Computed values

Q: What does PBE+D3(BJ) give for HfSSe (P3m1) (+4.5% shear strain between [0001] and [1-100]) (remark: without LO-TO splitting)?
A: The highest optical phonon frequency at Γ is 304 cm-1.

Q: What does PET-OMat-S+D3(BJ) (machine-learned potential) give for SnO (Pmn2_1) (+1% strain along [001], no Poisson relaxation) (remark: without LO-TO splitting)?
A: The highest optical phonon frequency at Γ is 467 cm-1.

Task: estimate the PET-MAD-S 1.6 (machine-learned potential) result for rock-salt AlAs (remark: without LO-TO splitting).
Answer: highest optical phonon frequency at Γ 194 cm-1
When AlAs (zinc blende, F-43m) is measured, the highest zone-centre phonon is 363 cm⁻¹ (Raman).

Task: estimate the DFT-PBEsol result for In2SbCl (Pmn2_1) ([010] axis strained uniaxially by -1%) (remark: without LO-TO splitting).
Answer: highest optical phonon frequency at Γ 217 cm-1

Q: What does SevenNet-l3i5 (machine-learned potential) give for MgZn2Se3 (Imm2) (remark: without LO-TO splitting)?
A: The highest optical phonon frequency at Γ is 275 cm-1.

Task: estimate the PET-OMat-S (machine-learned potential) result for Hg4Se3S (P-43m) (remark: without LO-TO splitting).
Answer: highest optical phonon frequency at Γ 213 cm-1

Q: What does SevenNet-0 (machine-learned potential) give for Mg3SSeTe (P3m1) (remark: without LO-TO splitting)?
A: The highest optical phonon frequency at Γ is 338 cm-1.

Task: estimate the r2SCAN+rVV10 result for 1T-SnSe2 (P-3m1) (remark: without LO-TO splitting).
Answer: highest optical phonon frequency at Γ 251 cm-1